Simulation summary

In the lab, LuIr (Pm-3m) shows a volume of 18.46 Å³/atom (diffraction). LAK predicts that B2 LuIr has a volume of 19.2 Å³ per atom.